DFT results

[HLE16] Al5N3O3 (Pmm2): effective mass of electrons = 0.43 m0
[PET-OMat-S (machine-learned potential)] WMo3 (P21/m): mean atomic volume = 16.2 A^3/atom
[PBEsol] GaPd5 (Pmmn): lowest optical phonon frequency at Γ (imaginary shown as negative) = 26.78 1/cm
[r2SCAN] Al3Ga2Sc3P8 (Cmm2), -1.6% biaxial strain in the (001) plane (remark: doubtful): hole effective mass mh* harmonically averaged over directions = 1.311 m0
[vdW-DF2] ordered Mg1.5Zn0.5Hf2Co3 (Pm): density of states within about 0.4 eV of the Fermi energy = 0.836 states/eV per atom
[PBEsol+DMFT] Ni3LuSi2 (P6/mmm): largest screened d-shell local moment in the paramagnetic phase = 0.077 μ_B, largest instantaneous d-shell moment m_inst = 0.998 μ_B, mass enhancement factor = 1.195
[rVV10] C14H24Sn2 (C2/m): calculated Eg = 4.32 eV
[PET-OMat-S (machine-learned potential)] Pd2Y2O5 (P4_2/m), on the lattice of Y2Co2O5: G_Hill = 63.65 GPa, E_VRH = 172.9 GPa, single-crystal elastic constant C11 = 286.0 GPa, single-crystal elastic constant C12 = 142.6 GPa, single-crystal elastic constant C13 = 149.9 GPa, single-crystal elastic constant C33 = 387.9 GPa
[PBEsol] PtCrF6 (P-31c): lowest optical phonon frequency at Γ (imaginary shown as negative) = -123.2 1/cm
[RPA@r²SCAN] Sn2Ru (P4/mmm): enthalpy of formation = -0.16 eV atom⁻¹
[PBEsol] Cu5Pt6Co (Immm): mean atomic volume = 13.2 A^3/atom
[mBEEF] PuKCO5 (P6_3/mmc) (remark: doubtful: it includes the strain energy of another functional's geometry): enthalpy of formation = -2.53 eV atom⁻¹
[vdW-DF-cx] Ru: mean atomic volume = 13.4 A^3/atom; vs experimental value: volume 13.57 Å³/atom (diffraction)
[PBEsol] LiBC (P6_3/mmc): hole effective mass mh* harmonically averaged over directions = 0.601 m0
[HSE06+D3] C6H5BrN2 (P-1), at 1 GPa: mean atomic volume = 11.6 A^3/atom
[SevenNet-0 (machine-learned potential)] GaAlCuTe4 (P222): enthalpy of formation = -0.35 eV atom⁻¹